Simulation summary

[PBE0] monoclinic AlIn₃P₃Sb (#6), +2.4% [100] uniaxial strain: calculated smallest valence-to-conduction band gap at the same k-point = 1.403 eV
[PET-OMat-S (machine-learned potential)] rhombohedral Au₂In₂SnSb (#160): mean atomic volume = 25.9 Å³ per atom
[DD-RSH-CAM] hexagonal NaBrF₂ (#194), pressure: 16 GPa: calculated electronic band gap = 4.49 eV
[HSE12s] tetragonal Y₄Ru₃In (#123): calculated electronic band gap = 0.00 eV
[PBEsol] monoclinic K₃Al₂GaSb₃H₃ (#8): shear modulus (VRH average) = 16.18 GPa, polycrystalline Young's modulus (Hill) = 40.57 GPa, maximum phonon frequency at Γ (simulation cell) = 1542 1/cm, excess enthalpy over a mechanical mixture of R3m KAlSbH and R3m KGaSbH = 1.463 meV per atom, VRH Poisson's ratio = 0.254, polycrystalline longitudinal sound velocity = 3.839 km s⁻¹
[r2SCAN] MnCu₂Al Heusler alloy (#225): mean atomic volume = 12.9 Å³ per atom [measured: volume 13.17 Å³/atom (diffraction)]
[HSE06] Mg3CdO4 (Cmmm): calculated electronic band gap = 3.99 eV
[HISS] SnSTe (F-43m) (remark: doubtful): calculated electronic band gap = 0.50 eV
[PBEsol] tetragonal Li₂TlNO₄ (#121) (remark: doubtful: the cell is unstable against strain in DFT): second-order elastic constant C11 = 100.5 GPa, second-order elastic constant C12 = 80.22 GPa, second-order elastic constant C13 = 42.11 GPa, second-order elastic constant C33 = 117.6 GPa, second-order elastic constant C44 = -8.96 GPa
[EV93] monoclinic K₂CaPbO₄ (#10): hole effective mass (harmonic mean over directions) = 1.790 m0
[mBEEF] monoclinic ScBiSe₃ (#11): hole effective mass (harmonic mean over directions) = 0.527 m0
[HSE06] NaLuS2 (R-3m), -3% biaxial strain in the (0001) plane: calculated electronic band gap = 2.94 eV